Calculated properties

β-gallium monosulfide / PBEsol / computed band gap: 1.75 eV; vs expt.: band gap = 2.4 eV (approximate)
zinc gallium oxide spinel / r2SCAN+rVV10 / mean atomic volume: 10.2 A^3/atom
GdPt [Pnma] / revPBE / E_f: -1.22 eV/atom; vs expt.: formation enthalpy = -218.6 kJ/mol, or -1.133 eV/atom (powder, direct synthesis calorimetry)
NiCr2O4 [Fd-3m] / HSEsol / computed band gap: 3.29 eV; vs expt.: optical gap = 1.8 eV (spinel, ceramic, 298 K, UV-Vis absorption)
scheelite-type lead molybdenum oxide / revPBE+D3 (remark: D3 may have made this false; the highest polar mode's) / ν_TO(Γ): 752 cm-1
rhombohedral cesium tribromogermanate / revPBE (remark: it relaxed far from the starting structure) / a-axis length: 8.206 Å / length of lattice vector c: 12.489 Å; vs expt.: a = 7.899, c = 9.998 Å (powder X-ray diffraction)
MoPt2-type VPt2 / LAK (remark: in its own antiferromagnetic order) / net magnetic moment μ: 0.00 μ_B/atom
BiCuOSe [P4/nmm] / rev-vdW-DF2 / elastic tensor component C33: 95.3 GPa / elastic tensor component C44: 29.0 GPa / elastic tensor component C66: 42.0 GPa
In [I4/mmm] / LDA / v_L: 2.79 km/s / transverse speed of sound: 0.991 km/s / θ_Debye: 113 K; vs expt.: longitudinal speed of sound = 2.56 km/s (polycrystal, 293 K), transverse speed of sound = 710 m/s (A6 (tetragonal)), Debye temperature = 108 K (tetragonal, 0 K, calorimetric)
KGaSnSe4 [I222] / BLYP / computed direct gap E_g^dir: 1.61 eV; vs expt.: KGaSnSe4 (γ, cubic, Pa-3): band gap = 2.1 eV
calcite-type iron(III) borate [R-3c] / vdW-DF-cx (remark: without LO-TO splitting) / highest optical phonon frequency at Γ: 1161 cm-1
Tl6SeI4 [P4/mnc] / r2SCANh / E_f: -0.71 eV/atom; vs expt.: formation enthalpy = -609.7 kJ/mol (298 K, EMF)
elpasolite caesium silver bismuth bromide / HSE06+D3 / mean atomic volume: 35.1 A^3/atom
hexagonal lutetium manganite [P6_3cm] / AM05 / elastic tensor component C33: 350 GPa / elastic tensor component C44: 95.8 GPa / elastic tensor component C66: 56.8 GPa
zinc-blende GaP [F-43m] / optB88-vdW / elastic tensor component C33: 124 GPa / elastic tensor component C44: 64.0 GPa / elastic tensor component C66: 64.0 GPa; vs expt.: C44 = 70.47 GPa (single crystal, 300 K)
cubic caesium silver antimony chloride / HSE06 / mean atomic volume: 31.5 A^3/atom; vs expt.: volume = 30.32 Å³/atom (213 K, diffraction)